| compound | symmetry | system | theory | remark | result | observed |
|---|---|---|---|---|---|---|
| HfZrMn4 | F-43m | +1% uniaxial strain along [110], other dimensions held | PBEsol | - | lowest zone-center optical phonon frequency (negative if imaginary) 129.1 cm⁻¹ | - |
| BeCu2GeSe4 | I-4 | - | OFR2 | - | volume per atom 20.0 Å³ per atom | - |
| spinel MgV2O4 | Fd-3m | +3% biaxial strain in the (001) plane, other dimensions held | r2SCAN | not the ground state | electronic DOS in a window of about ±0.4 eV centered on the Fermi energy 0.489 states/eV per atom; spin polarisation near the Fermi level 99.96 %; maximum site-projected spin moment 1.677 μ_B; energy difference ΔE with respect to the unstrained lattice 20.97 meV atom⁻¹; average in-plane stress (σxx + σyy)/2 (tensile > 0) 9.736 GPa | MgV2O4 (Fd-3m): ordered moment = 0.47 μB (for V, the component along c, at a low temperature, by neutron diffraction, on a single crystal) |
| Cu₂GeS₂Se | Imm2, No. 44 | - | PBEsol | - | lowest zone-center optical phonon frequency (negative if imaginary) 67.54 cm⁻¹ | - |
| TaNbAsSb | Pmm2 | - | PBEsol | - | formation enthalpy -0.36 eV per atom | - |
| ScSbSe | P4/nmm, No. 129 | under uniaxial strain of +4.5% in the [001] direction, other dimensions fixed | LDA | - | calculated Eg 0.00 eV | - |
| MgBa₂O₃ | Immm, No. 71 | - | mBEEF | - | formation enthalpy -2.56 eV per atom | - |
| Ga₃RuMg₂ | R3̄m, No. 166 | under biaxial strain of -2% in the (0001) plane | r2SCAN | - | lattice strain perpendicular to the (0001) planes 1.097 % | - |
| Ag₂PbSe₂ | P3̄m1, No. 164 | - | PBEsol | without LO-TO splitting | ω_max(Γ) 165 cm⁻¹ | - |
| In₂Ag₄La | I4/mmm, No. 139 | - | PET-MAD-S 1.6 (machine-learned potential) | - | volume per atom 21.3 Å³ per atom | - |
| CuPt₂Mo₄Nb | P4̄m2, No. 115 | - | SOGGA11 | - | volume per atom 15.4 Å³ per atom | - |
| Ti₂Hf₂O | P3̄m1, No. 164 | fixed Hf₂Zr₂O cell | PBEsol | - | lowest zone-center optical phonon frequency (negative if imaginary) 57.13 cm⁻¹ | - |